First-principles data

The (1 1 0) surface of tetragonal FeZn (#123) (10.7 Å thick layer) was studied in DFT (r2SCAN), where its WF equals 4.4 eV. ZrNbV4Ir2 (Pm) was studied in DFT (LDA) (remark: doubtful: it includes the strain energy of another functional's geometry), where its E_form equals -0.4 eV atom⁻¹. hexagonal Mg3Y3Au2Al (#189) was studied in DFT (r2SCAN), where its a equals 7.671 Å and its unit cell dimension c equals 4.055 Å. Within HSE06+D3(BJ), Te substituting for S (site 3 of 3) in monoclinic Ta2WS5Se (#8) (sublattice concentration 1/20) is found to have an electronic DOS in a window of about ±0.4 eV centered on the Fermi energy of 0.329 states/eV per atom. Within DFT (PBEsol), orthorhombic Mg3LaY2Ir3 (#38) is found to have a minimum optical phonon frequency ω_min at the Γ point (imaginary modes negative) of 74.84 1/cm. Within r2SCAN+SOC, a neutral vacant Zn site (site 4 of 7) in triclinic CaPdZn11 (#2) (periodic cell with 26 atoms) is found to have an electronic DOS in a window of about ±0.4 eV centered on the Fermi energy of 0.324 states/eV per atom. orthorhombic GaInSe3 (#36) was studied in HSE06+D3, where its ρ_calc equals 5.403 g/cm3, its nearest-neighbor distance averaged over all atoms equals 2.458 Å, its a equals 3.929 Å, its lattice constant b equals 20.46 Å, its unit cell dimension c equals 6.444 Å and its In–neighbour distance averaged over the 6 closest atoms equals 2.749 Å. The (1 0 0) surface of tetragonal NaAg4Cl5 (#139) (5.8 Å thick layer) was studied in hybrid DFT (HSE06) (remark: doubtful: the cells may differ in a second way, such as a distortion that only some of them made, so their differences needn't come from the stated change), where its valence band maximum below the vacuum level equals 6.3 eV. Within DFT (PBEsol), the (0001) surface of hexagonal PuCl3 (#176) (4.2 Å thick layer) is found to have a largest single-site spin moment (m_max) of 4.678 Bohr magnetons. Within DFT (PBEsol), a (11-20) film of Sc4PdZnGa2 (about 9 Å thick ({110} on the underlying cubic axes), with Sn for the outermost Ga) is found to have an electronic DOS in a window of about ±0.2 eV centered on the Fermi energy of 0.766 states/eV per atom. The (1 0 0) surface of tetragonal MgAgCu2 (#139) (5.8 Å thick layer) was studied in hybrid DFT (HSE06) (remark: doubtful: it includes the strain energy of another functional's geometry), where its surface energy σ equals 1.1 J/m^2. Within DFT (PBEsol), the (1 0 0) surface of tetragonal SrScPt2Zn (#119) (10.4 Å thick layer) is found to have a calculated energy band gap of 0.0 eV. The (110) surface of MoCu (P4/mmm) (5.4 Å film) was studied in HISS, where its electronic DOS in a window of about ±0.2 eV centered on the Fermi energy equals 0.906 states/eV per atom. Within hybrid DFT (HSE06), a (100) film of Au5Cu (about 10 Å thick) (remark: doubtful: this k-mesh is coarse for a metal) is found to have a WF of 4.9 eV. monoclinic ordered Ta2Nb2Hf0.5Ti0.5C5 (#10) was studied in MACE-MPA-0 (machine-learned potential), where its E_form equals -0.7 eV atom⁻¹. Within DFT (r2SCAN), VCr5 (Cmmm) is found to have an a of 4.032 Å, a lattice constant b of 12.09 Å, a unit cell dimension c of 2.851 Å, a ρ_calc of 7.428 g/cm3, a nearest-neighbor distance averaged over all atoms of 2.448 Å and a minimum interatomic distance of 2.437 Å. The (10-10) surface of trigonal PdPtSb2 (#164) (7.1 Å thick layer) was studied in DFT (r2SCAN), where its surface energy σ equals 0.7 J/m^2. Within MACE-MPA-0 (machine-learned potential), a neutral Cd vacancy (site 3 of 5) in Cd5Zn3S7Se (P3m1) (48-atom cell, from the pure elements) is found to have an energy of formation of 3.0 eV. Within MS2, Se substituting for Al in beta-AgAlO2 (sublattice concentration 1/8) is found to have a calculated widest band gap in the vicinity of the Fermi level of 0.963 eV and a calculated E_LUMO − E_HOMO of 0.000 eV. Experiment gives AgAlO2 (Pna21) an optical gap of 2.95 eV (at an unstated temperature, on a powder). Within DFT (LDA), Hf substituting for Nb in NbS (P-3m1) (1 in 18) is found to have an electronic DOS in a window of about ±0.4 eV centered on the Fermi energy of 0.611 states/eV per atom. Within DFT (LDA), a 2D form of trigonal GeGaSbSe (#156) (1 layer thick) is found to have an energy of cleavage of 0.2 J/m^2. Within PET-OMAD-S (machine-learned potential), monoclinic ordered Mg0.25Zn0.75S (#8) is found to have an atomic volume of 20 Å³/atom. Pt substituting for Co (site 1 of 3) in orthorhombic La2Co5B4 (#69) (sublattice concentration 1/15) was studied in MS-PBEl, where its electronic DOS in a window of about ±0.4 eV centered on the Fermi energy equals 0.464 states/eV per atom. The (100) surface of AlSb (P42/mnm) (18.7 Å film) was studied in optPBE-vdW, where its valence band maximum below the vacuum level equals 5.3 eV. Measurements on AlSb (F-43m) find an ionisation energy of 5.2 eV. Within rev-vdW-DF2, orthorhombic ordered SnZnTe0.75Se1.25 (#35) is found to have an atomic volume of 28 Å³/atom. Within DFT (r2SCAN), Co substituting for Ir in tetragonal Hf2MnIr (#123) (sublattice concentration 1/8) is found to have an a of 3.194 Å, a unit cell dimension c of 6.394 Å, a mean dopant–neighbour distance over the 8 closest atoms of 2.788 Å and a per-atom volume change ΔV/V0 of -0.433 %. Within DFT (r2SCAN), rhombohedral Ti6NbMoC4 (#160) is found to have an a of 6.079 Å and a unit cell dimension c of 14.78 Å. Within r2SCAN-L, Pb substituting for Al in tetragonal Ti2Al (#139) (sublattice concentration 1/9) is found to have an electronic DOS in a window of about ±0.4 eV centered on the Fermi energy of 0.942 states/eV per atom. Neutral antisite K on the Tl sublattice in monoclinic KTlS (#11) (vs. pure elements, 36 atoms/cell) was studied in DFT (LDA) (remark: doubtful: it includes the strain energy of another functional's geometry), where its energy of formation equals -1.2 eV. A neutral vacant Si site (site 1 of 6) in rhombohedral SnSi3C (#160) (periodic cell with 40 atoms) was studied in hybrid DFT (HSE06), where its electronic DOS in a window of about ±0.4 eV centered on the Fermi energy equals 0.119 states/eV per atom. Within DFT (r2SCAN), Ag substituting for Ca in tetragonal CaCuO2 (#123) (sublattice concentration 1/8) is found to have an a of 3.813 Å, a unit cell dimension c of 3.208 Å, a mean dopant–neighbour distance over the 8 closest atoms of 2.608 Å and a per-atom volume change ΔV/V0 of 0.333 %. Within HSE12, a neutral O interstitial in NaSeAsS (Cc) (32-atom cell) is found to have a calculated widest band gap in the vicinity of the Fermi level of 1.904 eV and a calculated E_LUMO − E_HOMO of 1.904 eV.